Calculated properties

PBE+D3(BJ) run on Bi4Sb2Te9 [C2/m], -3% axial strain in the [010] direction finished: lattice parameter a = 20.49 Å, cell length b = 4.217 Å, lattice parameter c = 14.49 Å, crystallographic density D_x = 7.568 g/cm³, mean nearest-neighbor separation = 3.054 Å, minimum first-shell distance around Te = 2.995 Å
r²SCAN run on Zn2Na [P6/mmm], under an applied pressure of 16 GPa finished: theoretical energy gap = 0.00 eV
PET-OMAD-S (machine-learned potential) run on Ti2SrBaS6 [P-6m2] finished: E_form = -1.68 eV/atom
SevenNet-l3i5 (machine-learned potential) run on AlTlH4 [C2/c] finished: arithmetic mean of the Voigt and Reuss shear moduli = 15.99 GPa, Young's modulus (Voigt–Reuss–Hill average) = 40.02 GPa, ΔE (vs. I4/mcm phase) = -6.31 meV per atom, ν (Hill average) = 0.252, polycrystalline longitudinal elastic wave velocity v_l = 3.077 km s⁻¹, shear sound speed (polycrystalline) = 1.773 km s⁻¹
r2SCAN+rVV10 run on PbGe2C [P3m1], at 4 GPa finished: lattice parameter a = 3.185 Å, lattice parameter c = 8.341 Å, crystallographic density D_x = 8.259 g/cm³, mean nearest-neighbor separation = 2.202 Å, minimum first-shell distance around Pb = 2.425 Å, largest Pb–ligand distance in the first coordination shell = 2.425 Å
GGA-PBE run on NiCoHf3Si3 [Amm2], (001) plane strained biaxially by +1.6% finished: theoretical energy gap = 0.00 eV
PET-OMAD-S (machine-learned potential) run on rock-salt potassium fluoride finished: atomic volume = 18.7 Å³/atom [lab value: volume = 19.11 Å³/atom (diffraction)]
GGA-PBEsol run on Pd3Sb [I-4] finished: theoretical energy gap = 0.00 eV
LDA run on Sc2Y2La2O9 [P3m1], lattice fixed to that of La2Y2Lu2O9 (remark: doubtful) finished: hole eff. mass (directional harmonic avg.) = 5.244 m_e
GGA-PBE run on Al8Cu4AgIr3 [Cm], (100) plane strained biaxially by -0.5% finished: largest Al–ligand distance in the first coordination shell = 3.174 Å, strain perpendicular to the (100) plane = 0.417 %
r²SCAN run on HfZr2CN2 [P3m1] finished: E_form = -1.74 eV/atom
GGA-PBE run on SrCaF4 [R-3m], -1.5% biaxial strain in the (0001) plane (remark: without LO-TO splitting) finished: highest optical phonon frequency at Γ = 319 cm-1
SevenNet-0 (machine-learned potential) run on Ni2Co4Hf3Si6 [F222], (001) plane strained biaxially by +1% finished: atomic volume = 13.6 Å³/atom
GW (G0W0 from PBE) run on half-Heusler PtTiGe finished: theoretical E_g (direct) = 2.313 eV
GGA-PBEsol run on ZnCdMgO3 [P3m1] finished: arithmetic mean of the Voigt and Reuss shear moduli = 31.90 GPa, Young's modulus (Voigt–Reuss–Hill average) = 87.75 GPa, elastic modulus C11 = 167.5 GPa, elastic modulus C12 = 88.40 GPa, elastic modulus C13 = 83.19 GPa
AM05 run on VSnS2Se2, sheet, -1.5% uniaxial strain in its plane, at right angles to a shortest lattice vector finished: average DOS within approximately ±0.2 eV of the Fermi level = 0.509 states/eV per atom, electron spin polarization in an energy window around E_F = 56.06 %, maximum atom-resolved spin moment = 0.926 μ_B
GGA-PBE run on Sr4AgCuO8 [C2/m] (remark: doubtful) finished: average DOS within approximately ±0.4 eV of the Fermi level = 0.354 states/eV per atom
GGA-PBEsol run on Ga3PAsSb [Cm] (remark: doubtful: the gap is so narrow that the bands may be crossed or inverted) finished: theoretical energy gap = 0.08 eV
GGA-PBE run on CrLaBC [P41] finished: lattice parameter a = 4.047 Å, lattice parameter c = 15.15 Å
LDA run on Li2KBN2 [I4/mmm], (110) plane strained biaxially by +0.5% finished: lattice parameter a = 3.834 Å, lattice parameter c = 9.038 Å, crystallographic density D_x = 2.295 g/cm³, mean nearest-neighbor separation = 1.828 Å, minimum first-shell distance around N = 1.337 Å, largest N–ligand distance in the first coordination shell = 1.337 Å
GGA-PBEsol run on AlGa2N3 [P3m1] finished: lattice parameter a = 3.159 Å, lattice parameter c = 15.37 Å, crystallographic density D_x = 5.211 g/cm³, mean nearest-neighbor separation = 1.920 Å
GGA-PBEsol run on ZrAl2O5 [Cmcm], (001) plane strained biaxially by +3% finished: atomic volume = 11.5 Å³/atom
GGA-PBE run on Co4WTi [F-43m] (remark: doubtful: it includes the strain energy of another functional's geometry) finished: E_form = -0.07 eV/atom
GGA-PBEsol run on defect chalcopyrite mercury selenogallate, (110) plane strained biaxially by -3% finished: average electron effective mass = 0.10 m_e